Simulation summary

Calculations on NiAgCu6 (No. 10) with SevenNet-0 (machine-learned potential) yield a mean atomic volume of 12.5 A^3/atom.

With AM05, we obtain for Pb2CdSnTe4 (No. 22) (remark: doubtful: it includes the strain energy of another functional's geometry) an E − E(I4/mmm ordering) of -8.566 meV atom⁻¹.

With LDA, we obtain for Mo4SSe3Te4 (Cm) (+2.4% shear strain between [010] and [100]) a hole conductivity effective mass (directional harmonic mean) of 1.437 mₑ, a strain energy E_s of 0.803 meV atom⁻¹ and a shear stress component of 0.480 GPa.

Calculations on Li3CuCl4 (No. 160) with PBEsol yield a bulk modulus B_0 of 33 GPa.

Calculations on 6R-tantalum diselenide (-1% uniaxial strain along [11-20]) with rev-vdW-DF2 yield a density of states within about 0.2 eV of the Fermi energy of 0.624 states/eV per atom.

Calculations on ZnSiP2 (Pna21) (-0.75% uniaxial strain along [100]) with r2SCANh yield a photon energy at which the absorption coefficient reaches 10 μm⁻¹ of 3.471 eV, a R(589 nm) of 27.52 %, a n at 589 nm of 3.207, an imaginary refractive index (589 nm) of 0.000, a n at 193 nm of 2.185 and an imaginary refractive index (193 nm) of 2.809. When unstrained ZnSiP2 (I-42d) is measured, the refractive index is 3.31 (at 600 nm, in the basal plane, 300 K).

With HSE06, we obtain for thorium oxyfluoride (No. 59) (remark: doubtful: it includes the strain energy of another functional's geometry) a ΔH_f of -4.10 eV/atom. In experiments on ThOF2 (phase not stated), the formation enthalpy is -1663.8 kJ/mol, or -4.311 eV/atom (298 K).

With r2SCAN, we obtain for boron antimonide (No. 136) a mean atomic volume of 19.1 A^3/atom.

With TM, we obtain for SnBrI (Pnma) (+0.5% biaxial strain in the (001) plane) a calculated lowest direct bandgap of 2.449 eV.

With HSE06, we obtain for In2PAs (R-3m) a calculated lowest direct bandgap of 0.898 eV.

With MACE-MPA-0 (machine-learned potential), we obtain for Ba3Sc2HfO9 (No. 164) a ΔH_f of -3.13 eV/atom.

With HSE06, we obtain for Zr3GeO8 (No. 121) (at 4.5 GPa) a mean atomic volume of 10.7 A^3/atom. Experiment gives Zr3GeO8 (I-42m) at ambient pressure a volume of 10.91 Å³/atom (diffraction).

With r2SCAN, we obtain for Pt2CoPdNi4Si4 (No. 38) (+1% biaxial strain in the (001) plane) a longest Pt–neighbour distance in the first coordination sphere of 2.999 Å and a lattice strain Δd/d_0 of the (001) planes of -0.844 %.

Calculations on tetragonal double perovskite Cs2AgAuCl6 with PBEsol yield an a of 7.195 Å, a unit-cell edge length c of 10.99 Å, a theoretical density of 4.575 g/cm^3, an average nearest-neighbor distance of 2.598 Å, a minimum distance from Cl to its nearest neighbors of 2.332 Å and a longest Cl–neighbour distance in the first coordination sphere of 2.361 Å. Experiment gives Cs2AgAuCl6 (I4/mmm) a = 7.39, c = 11.03 Å (K7_6).

Calculations on W3S2Se2Te2 (No. 156) (at 1 GPa) with evGW@r2SCAN yield a calculated bandgap of 1.04 eV.

Calculations on MoCoGe (No. 62) with PBEsol yield a density of states within about 0.4 eV of the Fermi energy of 0.918 states/eV per atom.

Calculations on SrAuSe2 (No. 12) with SCAN (remark: doubtful: it includes the strain energy of another functional's geometry) yield a ΔH_f of -1.19 eV/atom.

With PBEsol, we obtain for YScN2 (No. 166) (remark: without LO-TO splitting) a highest phonon wavenumber at q = 0 (without LO–TO splitting) of 590 1/cm.

With PBEsol, we obtain for Pt4Ru5 (I4/mmm) (on the lattice of Ag4Ru5) (remark: doubtful: the k-mesh, or the interpolation on it, may be too coarse) a density of states within about 0.2 eV of the Fermi energy of 1.216 states/eV per atom.

With WC, we obtain for Ti3Ru2Cu (No. 164) (on the lattice of Ti3Co2Cu) a density of states within about 0.2 eV of the Fermi energy of 0.590 states/eV per atom.

Calculations on SrSn2 (C2/m) with PET-OMAD-S (machine-learned potential) yield a bulk modulus B_0 of 35 GPa.

With HSE06+D3(BJ), we obtain for CFC-12 (No. 43) a calculated bandgap of 7.45 eV.

With r2SCAN, we obtain for Ir2Cu2Al3 (No. 107) (on the lattice of Co2Cu2Al3) an average nearest-neighbor distance of 2.460 Å and an average Ir-site bond length (8 nearest neighbors) of 2.532 Å.

With PBEsol, we obtain for PuSbTe (No. 129) a ΔH_f of -0.96 eV/atom.